DFT results

AlCaF6Li (space group P-31c) / r²SCAN / volume per atom: 11.6 Å3/atom; vs experiment: volume = 11.63 Å³/atom (diffraction)
Sr3CoPtO6 (space group C2/c) / r2SCAN+U / volume per atom: 13.6 Å3/atom
Gd4Mo4O11 (space group Pbam) / r2SCAN+U / volume per atom: 13.6 Å3/atom; vs experiment: volume = 12.93 Å³/atom (293 K, diffraction)
BaF6Sn2 (space group C2/c) / r²SCAN / volume per atom: 18.4 Å3/atom